Formula & Space group & Functional & Remark & Result & expt. \\
\hline
cinnabar-phase CdTe & - & DFT-PBEsol & without LO-TO splitting & highest phonon wavenumber at q = 0 (without LO–TO splitting) 168 1/cm & CdTe (F-43m): highest zone-centre phonon = 141 cm⁻¹ (Raman scattering) \\
V3Ni & Pm-3n & DFT-PBEsol & - & compression modulus 219 GPa & - \\
CaPtBi2 & P-6m2 & DFT-r2SCAN & - & density of states within about 0.4 eV of the Fermi energy 0.475 states/eV per atom; highest zone-center phonon frequency of the computed cell 141.9 1/cm & - \\
Cu$_{2}$OSe & I$\bar{4}$2d & DFT (LDA) & doubtful: it includes the strain energy of another functional's geometry & heat of formation -0.38 eV/atom & - \\